1. Na₄Sn₃S₈ (P4̄, tetragonal): r²SCAN formation energy from the elements -0.86 eV/atom
2. sodium ferrite (Pna2₁, orthorhombic): GGA-PBE cell volume per atom 13.8 Å^3/atom; vs measured: volume 13.60 Å³/atom (diffraction)
3. KAgHgTeSe (Cmc2₁, orthorhombic): r2SCAN+rVV10 calculated density 6.14 g/cm^3, E_hull (compound itself excluded from the hull) 13 meV atom⁻¹, cohesive energy (E_coh) 2.57 eV/atom
4. CeIrSi (Pnma, orthorhombic): r²SCAN largest atomic magnetic moment 0.73 μB, spontaneous magnetization 0.00 T, abs(P(EF)) 0.0 %, energy gain of the FM state over the most stable alternative spin configuration -6.9 meV per magnetic atom
5. Li₃Cr₃V₄O₁₀ (C2/m, monoclinic): r2SCAN+U largest atomic magnetic moment 2.42 μB, spontaneous magnetization 0.19 T, energy gain of the FM state over the most stable alternative spin configuration -210 meV per magnetic atom
6. NaInF₄ (P1, triclinic): r²SCAN formation energy from the elements -2.87 eV/atom
7. strontium metavanadate (C2/m, monoclinic): HSE theoretical lowest direct bandgap 4.19 eV
8. K2Sc2GeSe5 (R3m): r2SCAN+rVV10 cell volume per atom 25.2 Å^3/atom
9. monoclinic lithium indium chloride (C2/m, monoclinic): r²SCAN magnetization M 0.00 μ_B/atom
10. Ca₃SnH₂ (Cmcm, orthorhombic): r2SCAN+rVV10 magnetization M 0.00 μ_B/atom
11. NaFe₂O₄ (Cm, monoclinic): r²SCAN theoretical lowest direct bandgap 0.99 eV
12. ReNi₂Os (Cmcm, orthorhombic): r²SCAN magnetization M 0.00 μ_B/atom
13. MgHfO3 (Pnma): GGA-PBE cell volume per atom 11.6 Å^3/atom
14. Cd2SnS4 (Imma), compare: mixture: GGA-PBE PBE-optimized volume 23.97 Å^3/atom, GGA-PBE formation energy E_form -0.490 eV/atom
15. ScNiB2 (Pnma): r²SCAN formation energy from the elements -0.66 eV/atom
16. BeIn2S4 (Fd-3m): r²SCAN magnetization M 0.00 μ_B/atom
17. Cs3YO3 (C2/m): r²SCAN formation energy from the elements -2.10 eV/atom
18. Tl2Sn3Te10 (I422): r²SCAN calculated density 6.41 g/cm^3, E_hull (compound itself excluded from the hull) 32 meV atom⁻¹, cohesive energy (E_coh) 2.61 eV/atom
19. KLaO2 (Fd-3m): r²SCAN formation energy from the elements -2.86 eV/atom
20. LiNdSe₂ (R3̄m, rhombohedral): r2SCAN+rVV10 formation energy from the elements -1.92 eV/atom
21. LiFe2F6 (C2/m): r2SCAN+U formation energy from the elements -2.71 eV/atom
22. aluminum nitride (F4̄3m, cubic): r²SCAN formation energy from the elements -1.61 eV/atom; vs measured: AlN (P63mc): formation enthalpy -76.47 kcal/mol (single crystal, 298.15 K, direct nitridation calorimetry)
23. TaCo₂Ir (P4/mmm, tetragonal): r²SCAN largest atomic magnetic moment 1.04 μB, spontaneous magnetization 0.36 T, abs(P(EF)) 63 %, energy gain of the FM state over the most stable alternative spin configuration 18 meV per magnetic atom
24. HfCo2Si2 (I4/mmm): GGA-PBE calculated density 8.75 g/cm^3, E_hull (compound itself excluded from the hull) 0 meV atom⁻¹, cohesive energy (E_coh) 5.87 eV/atom, density of states at the Fermi level 0.50 per eV per atom